Computed values

[r2SCAN] Cs2NaSbO4 [I-4], at 0.5 GPa: atomic volume = 21.4 Å³/atom
[r²SCAN+rVV10] MgGe2I6 [C2/m]: atomic volume = 35.4 Å³/atom
[r²SCAN+SOC] SnNbTiHf [P4mm], +0.8% biaxial strain in the (001) plane: atomic volume = 19.6 Å³/atom
[rVV10] C7H3ClN2O2 [P-1], -0.8% uniaxial strain along [010]: atomic volume = 12.0 Å³/atom; vs expt.: unstrained C7H3ClN2O2 (P-1): volume = 12.91 Å³/atom (294 K, diffraction)
[LDA] MoO3 [Cmcm]: atomic volume = 11.8 Å³/atom; vs expt.: MoO3 (Pnma): volume = 12.69 Å³/atom (diffraction)
[PBEsol] C15 Cr2Zr: atomic volume = 14.6 Å³/atom; vs expt.: volume = 15.65 Å³/atom (diffraction)
[r2SCAN] Fe3W2P [P6_3/mmc] (remark: doubtful): atomic volume = 12.5 Å³/atom
[r2SCAN] B2 RhGa [Pm-3m]: atomic volume = 13.6 Å³/atom; vs expt.: volume = 13.55 Å³/atom (diffraction)
[r²SCAN+rVV10] Pb6SSeTe4 [Cm], -3% biaxial strain in the (100) plane: atomic volume = 30.3 Å³/atom
[r2SCAN] InSc2Y2N5 [Immm]: atomic volume = 13.0 Å³/atom
[r2SCAN] RhTi2 [I4/mmm], -1.5% uniaxial strain along [001]: atomic volume = 15.1 Å³/atom
[PBEsol] Fe5Sn [Cmmm]: atomic volume = 12.4 Å³/atom
[r2SCAN] Al5CoPdSr [Imm2]: atomic volume = 18.2 Å³/atom
[r2SCAN] Rh2CdSe4 [C2/m]: atomic volume = 21.6 Å³/atom
[PBEsol] ZnSrO2 [R-3m], +2% biaxial strain in the (10-10) plane: atomic volume = 18.9 Å³/atom; vs expt.: unstrained ZnSrO2 (Pnma): volume = 13.90 Å³/atom (diffraction)
[PET-MAD-S 1.6 (machine-learned potential)] W5Ti4 [I4/mmm], +3.6% uniaxial strain along [100]: atomic volume = 16.4 Å³/atom
[rev-vdW-DF2] FePSe4 [C2/m]: atomic volume = 20.0 Å³/atom
[SevenNet-l3i5 (machine-learned potential)] PbNbAs [P4/nmm]: atomic volume = 20.8 Å³/atom
[PET-OMAD-S (machine-learned potential)] Ag3Ni2Y3 [P-62m], -1% biaxial strain in the (0001) plane: atomic volume = 19.5 Å³/atom
[r2SCAN] Cs2GeF2Br2Cl2 [Fmmm]: atomic volume = 30.1 Å³/atom
[PET-OMAD-S (machine-learned potential)] double perovskite TaLa2NaO6, -1% biaxial strain in the (001) plane: atomic volume = 14.0 Å³/atom
[PBEsol] Ir2FeMg [Fm-3m]: atomic volume = 13.7 Å³/atom
[PBEsol] Mo2Y2O7 pyrochlore, +2% biaxial strain in the (001) plane: atomic volume = 12.4 Å³/atom; vs expt.: unstrained Mo2Y2O7 (Fd-3m): volume = 12.17 Å³/atom (diffraction)
[r2SCAN] Pd3Sb2 [Ibam]: atomic volume = 19.1 Å³/atom
[PBEsol] Pb2CuAgBa [P4/nmm]: atomic volume = 25.8 Å³/atom
[MACE-MPA-0 (machine-learned potential)] ScSi2 [Cmcm]: atomic volume = 16.5 Å³/atom; vs expt.: ScSi2 (P6/mmm): volume = 14.97 Å³/atom (diffraction)
[HSE06] Pb2SrTe3 [P-3m1]: atomic volume = 35.7 Å³/atom
[HSE06] Zn4HgS3Se2 [Imm2]: atomic volume = 22.3 Å³/atom
[r2SCAN] Al4Co3Pt [P4/mmm]: atomic volume = 12.0 Å³/atom
[EAM (force field)] MoTa2Ti [P4_2/mmc]: atomic volume = 17.3 Å³/atom
[HSE06] PbInScCl6 [P312], +1.5% uniaxial strain along [0001]: atomic volume = 33.4 Å³/atom
[HSE06+D3(BJ)] P4S9 [P21/c], -2% uniaxial strain along [100]: atomic volume = 23.5 Å³/atom; vs expt.: unstrained P4S9 (P21/c): volume = 25.03 Å³/atom (diffraction)